Calculated properties

Compound, Space group, Functional, Cell volume per atom [Å3/atom], expt.
RbInSiO4, Pna21, r2SCAN+rVV10, 16.5, -
LuHf2Nb3In2, P4/mmm, LDA, 19.8, -
Heusler Pd₂ZrIn, -, r2SCAN, 17.8, -
Tl2SrI4, I4/mmm, r2SCAN+rVV10, 39.5, -
Ba₄Ir₄B₃, Cm, r2SCAN, 21.7, -
BaCuH₃, Pm3̄m, r2SCAN+rVV10, 11.8, -
CrB-type ThPt, -, r2SCAN+rVV10, 24.4, -
indium monoiodide, P6₃/mmc, HSE06+D3, 39.2, InI (Cmcm): volume = 37.35 Å³/atom (diffraction)